| formula | space group | system | functional | remark | result | experimental value |
|---|---|---|---|---|---|---|
| SnO, doped with 10^19.63 cm⁻³ Na, grown at 200 °C with anion share 1 | - | - | VASP (PBEsol with hybrid band edges) | - | log10 of the holes per cm³ 19.51; log10 of the compensating charge per cm³ 13.43 | - |
| LiNb₂Se₄ | Pnnm, orthorhombic | - | r2SCAN | - | density 5.84 g/cm³; cohesive energy 4.67 eV/atom; states at Fermi level 0.46 per eV per atom | - |
| CH₃/H-modified Ge(111) (θ_CH₃ = 2/3, θ_H = 1/3) | - | - | PBEsol | counted from the hydrogen-terminated face | added surface stress 0.0133 N/m | - |
| Ba₄O₃Cl₂ | P-3m1, trigonal | - | r2SCAN | - | density 4.47 g/cm³; energy above competing phases 65 meV/atom; cohesive energy 4.93 eV/atom | - |
| SrPd2As2 | P4/mmm | (102) surface | r2SCAN | - | surface energy 0.70 J/m2 | - |
| ScCuGa₃ | I4mm, tetragonal | Hᵢ | r2SCAN | - | binding energy of one added H atom -0.61 eV; volume that one added H atom takes up 3.7 Å³; change of the cell's net moment with one H atom added 0.00 μB | - |
| LiBiO₃ | R3c, rhombohedral | neutral V_O, O-rich | r2SCAN | - | defect formation energy 1.35 eV | - |
| Cu Σ5(310) STGB with B segregation | - | - | Our DFT code (PBE) | - | work of separation 2.96 J/m²; segregation energy -1.25 eV per solute; segregation energy of the least bound solute -1.25 eV; boundary expansion 0.480 Å | - |
| ThNi | Pnma, orthorhombic | - | r2SCAN | - | energy of formation -0.39 eV/atom | - |
| slab of rhodium on iridium on ruthenium (0001) subjected to +2 percent strain | - | - | RPBE with the computational hydrogen electrode | - | overpotential of oxygen reduction 1.22 V; overpotential of hydrogen evolution 0.33 V | - |
| LiMgBN₂ | P4/nmm, tetragonal | - | HSE06+D3 | - | calculated least direct gap 2.87 eV; density 1.81 g/cm³; energy above competing phases 219 meV/atom | LiMgBN2 (tetragonal): density 1.81 g/cm³ (X-ray density) |
| ZnSb₂O₆ | P-31m, trigonal | - | HSE06 | - | calculated band gap 3.47 eV | ZnSb2O6 (tri-rutile, P42/mnm): band gap 3.38 eV (single crystal, optical absorption) |
| LaThTc₃Os | P-3m1, trigonal | (0001)-oriented surface | PBE | - | surface energy 1.32 J/m2 | - |
| rock-salt LaSb | - | (100)-oriented surface | r2SCAN | - | work function 3.87 eV | - |
| LiMgPdSb | F-43m, cubic | (110)-oriented surface | r²SCAN+rVV10 | - | surface energy 0.66 J/m2 | - |
| 31 nm of Ge with 3×10²⁰ cm⁻³ Ga on 1×10¹⁷ cm⁻³ Sb, after 1.2 s at 700 °C | - | - | r²SCAN solubilities by mass action, with pair-diffusion equations | - | active dopant at the surface 29.9 10¹⁹ cm⁻³ | - |